| Compound | Symmetry | System | Functional | Remark | Result | measured |
|---|---|---|---|---|---|---|
| Be3NBi | Pmmm | - | PET-OMat-S (machine-learned potential) | - | shear modulus (Hill average) 42.31 GPa; Young's modulus (Hill average) 110.4 GPa; Poisson's ratio (Hill average) 0.304; longitudinal speed of sound in a polycrystal 4.867 km/s; transverse speed of sound in a polycrystal 2.581 km/s; elastic Debye temperature 364.6 K | - |
| kalininite (ZnCr₂S₄) | - | ferromagnetic | DFT-PBE | - | formation energy -0.76 eV per atom | - |
| Ag3Cu3In2 | Pm | - | DFT-PBEsol | - | density of states within about 0.2 eV of the Fermi level 0.301 states/eV per atom | - |
| W₂MoO₉ | Cmmm, #65 | (001) biaxial strain, ε∥ = +3.6%, ε⊥ = 0 | DFT-PBE | doubtful: the gap is so narrow that the bands may be inverted | hole mass (harmonic mean over directions) 2.004 m_e | - |
| TiSi3C4 | P3m1 | -4.5% uniaxial strain along [11-20], other dimensions held | GFN1-xTB (tight binding) | - | mean electron effective mass 1.41 electron masses | - |
| LaAgOS | P3m1, #156 | +1.6% equibiaxial strain in (0001) | PET-OMat-S (machine-learned potential) | - | volume 22.9 Å³ per atom | unstrained LaAgOS (P4/nmm): volume 18.74 Å³/atom (diffraction) |
| Cr2TaNbO8 | Imm2 | - | PET-OMat-S (machine-learned potential) | - | volume 11.4 Å³ per atom | - |
| ScTaO₄ | Cmc2₁, #36 | - | MACE-MPA-0+D3(BJ) (machine-learned potential) | without LO-TO splitting | highest zone-center phonon frequency 967 cm⁻¹ | - |
| WMoP2Cl2 | P-6m2 | - | PBE+D3(BJ) | without LO-TO splitting | highest zone-center phonon frequency 339 cm⁻¹ | - |
| MgHgZnSe3 | P3m1 | - | SevenNet-l3i5 (machine-learned potential) | without LO-TO splitting | highest zone-center phonon frequency 212 cm⁻¹ | - |
| TaTiW₂ | P2/m, #10 | - | DFT-PBEsol | - | formation energy -0.04 eV per atom | - |
| Mo2S3Se | P3m1 | - | WC | - | mean electron effective mass 0.56 electron masses | - |
| Sn₃N₄ | I4̄3d, #220 | - | SCAN | doubtful | hole mass (harmonic mean over directions) 1.306 m_e | - |
| LaPrV₂O₆ | P4/mmm, #123 | - | CHGNet 0.3.0 (machine-learned potential) | - | volume 12.3 Å³ per atom | - |
| PaBr4 | I41/amd | - | DFT-PBEsol | without LO-TO splitting | highest zone-center phonon frequency 190 cm⁻¹ | - |
| Janus SnSSe | - | P3m1 ordering, 50% unlike pairs | PET-OMat-S+D3(BJ) (machine-learned potential) | - | volume 24.3 Å³ per atom | - |